Computed values

Compound; Symmetry; System; Method; Remark; Result; measured
antifluorite Rb₂Te; -; -; r2SCAN meta-GGA; -; lowest ω_opt(Γ) (< 0 if imaginary) 70.91 cm-1; -
tetragonal I₆LiNaO₁₆; #81; +0.8% equibiaxial strain in (100); DFT (PBE); doubtful; m_e* 1.22 m_e; -
rhombohedral GeSi₃Sn₄; #160; +0.5% equibiaxial strain in (0001); DFT (PBEsol); -; "lattice parameter along the a axis 4.245 Å; unit-cell parameter c 42.10 Å; mass density 4.790 g/cm^3; mean NN distance 2.558 Å; shortest center-to-vertex distance in the Ge coordination polyhedron 2.535 Å; maximum distance from Ge to its first-shell neighbors 2.647 Å"; -
B2 AlPt; #221; -; DFT (PBEsol); -; "mean density of states in a window of roughly ±0.2 eV centred on E_F 0.331 states/eV per atom; average v_F 10.07 10⁵ m/s"; -
rock-salt PbSe; Fm-3m; -; DFT (PBE); -; "VRH Poisson's ratio 0.256; polycrystalline P-wave velocity 3.246 km/s; polycrystalline shear wave velocity 1.859 km/s; elastic-constant Debye temperature T_D 197.8 K"; Poisson's ratio = 0.291 (isotropic average of measured elastic constants), longitudinal speed of sound = 3200 m/s, or 3.2 km/s (300 K, ultrasonic pulse-echo), transverse speed of sound = 1760 m/s (NaCl type), Debye temperature = 144 K
orthorhombic InS; #58; initialized in the P21/c phase; r2SCAN meta-GGA; -; energy relative to the Pnnm phase 0.00 meV/atom; -
trigonal MoSeTe; #156; P3m1-type order, 7% pairs of dissimilar atoms; DFT-LDA; -; E_f -0.4 eV atom⁻¹; -
tetragonal Nb₂TaW₂; #139; -; DFT (PBE); -; E_f -0.1 eV atom⁻¹; -
orthorhombic AlB₂N₆Sc₃; #38; -; rev-vdW-DF2; -; m_e* 0.41 m_e; -
rock-salt AgCl; #225; +2.4% biaxial strain in (111), no Poisson relaxation; DFT (PBE); without LO-TO splitting; highest-frequency Γ mode without LO–TO splitting 71 cm-1; unstrained AgCl (Fm-3m): highest zone-centre phonon = 105 cm⁻¹ (290 K, far-infrared reflection)
HfZr2Ti3N6; Cm; -; r2SCAN meta-GGA; -; mean density of states in a window of roughly ±0.4 eV centred on E_F 0.365 states/eV per atom; -
Pt6GaSb; P4/mmm; -; PW91; -; mean density of states in a window of roughly ±0.2 eV centred on E_F 0.403 states/eV per atom; -
CSZr₂ MAX phase; -; -; MACE-MPA-0 (machine-learned potential); -; E_f -1.4 eV atom⁻¹; -
MgCdScGa3O8; R3m; -; MACE-MPA-0 (machine-learned potential); -; atomic volume 12 Å3/atom; -
monoclinic Au₂LiPt; #10; -; MACE-MPA-0 (machine-learned potential); -; E_f -0.3 eV atom⁻¹; -
Sc4InBN6; Cm; -; TPSS; -; calculated bandgap energy 1.3 eV; -